[rev-vdW-DF2] NbS (P-6m2), -0.75% uniaxial strain along [1-100]: calculated E_gap = 0.00 eV
[PBEsol] tetragonal GaNi2Ru (P4/mmm), on the lattice of FeNi2Ga: average DOS within approximately ±0.2 eV of the Fermi level = 1.300 states/eV per atom, ⟨vF⟩ = 2.575 10⁵ m/s, spin polarization around the Fermi energy = -6.24 %
[TASK] orthorhombic SnO2 (tin dioxide) (Ama2): electron effective mass = 0.55 m_0; vs experiment: SnO2 (P42/mnm): electron mass 0.3 m_e (density-of-states)
[MS0] cubic GaLiNbRh (F-43m): mean atomic volume = 14.0 Å^3/atom
[r²SCAN] paramontroseite vanadium dioxide: unit-cell parameter a = 9.285 Å, lattice parameter b = 2.835 Å, cell parameter along the c axis = 4.808 Å, mass per unit volume = 4.353 g cm⁻³, average nearest-neighbor distance ⟨dNN⟩ = 1.845 Å, minimum first-shell coordination distance d_min of O = 1.835 Å; vs experiment: a = 9.446 Å (quoted from Muller and Joubert, on the paper's own axes), density 4 g/cm³ (paramontroseite, orthorhombic)
[PBEsol] corundum-type Mg4O9Ta2, +1.5% biaxial strain in the (0001) plane: strain energy = 4.831 meV/atom, average in-plane stress (σxx + σyy)/2 (tensile > 0) = 5.018 GPa
[HSE06] MgAl2O4 spinel (Fd-3m), -1% biaxial strain in the (110) plane: mass per unit volume = 3.634 g cm⁻³, average nearest-neighbor distance ⟨dNN⟩ = 1.907 Å, minimum first-shell coordination distance d_min of Al = 1.902 Å, first-shell Al bond distance (max.) = 1.914 Å, out-of-plane strain ε⊥ for the (110) orientation = 0.635 %; vs experiment: unstrained MgAl2O4 (Fd-3m): density 3.6 g/cm³
[r²SCAN] tetragonal AgBaPb6 (P4/mmm), on the lattice of BaAgIn6 (remark: doubtful): average DOS within approximately ±0.2 eV of the Fermi level = 0.342 states/eV per atom
[PBEsol] Rh3CuAl2 (P3m1): mean atomic volume = 13.4 Å^3/atom
[r²SCAN] rhombohedral NO3Zr6 (R-3): mean atomic volume = 14.4 Å^3/atom
[MACE-MPA-0 (machine-learned potential)] α-cobalt (P6_3/mmc): mean atomic volume = 10.9 Å^3/atom; vs experiment: volume 11.08 Å³/atom (diffraction)
[r²SCAN] rhombohedral As4HgSc4Se (R3m): mean atomic volume = 28.6 Å^3/atom
[MACE-MPA-0 (machine-learned potential)] monoclinic Au2Pd6W (C2/m): lowest optical-branch frequency at the BZ center (negative for an imaginary mode) = 50.32 cm-1
[PBEsol] tetragonal FeIr2Mo (P4/mmm), -2.4% uniaxial strain along [001]: average DOS within approximately ±0.2 eV of the Fermi level = 0.788 states/eV per atom, ⟨vF⟩ = 3.977 10⁵ m/s, strain energy = 10.67 meV/atom, longitudinal stress in uniaxial tension (+) or compression (−) = -10.36 GPa
[r²SCAN] hexagonal dichromium nitride: unit-cell parameter a = 4.741 Å, cell parameter along the c axis = 4.378 Å, mass per unit volume = 6.898 g cm⁻³, average nearest-neighbor distance ⟨dNN⟩ = 1.907 Å, minimum distance from Cr to any other atom = 1.901 Å; vs experiment: a = 4.759, c = 4.438 Å (hexagonal close-packed, N superlattice, Cr-rich end of homogeneity range), density 6.51 g/cm³ (hexagonal, theoretical density)
[PET-OMat-S (machine-learned potential)] PbHgS2 (P3m1): B0 = 43 GPa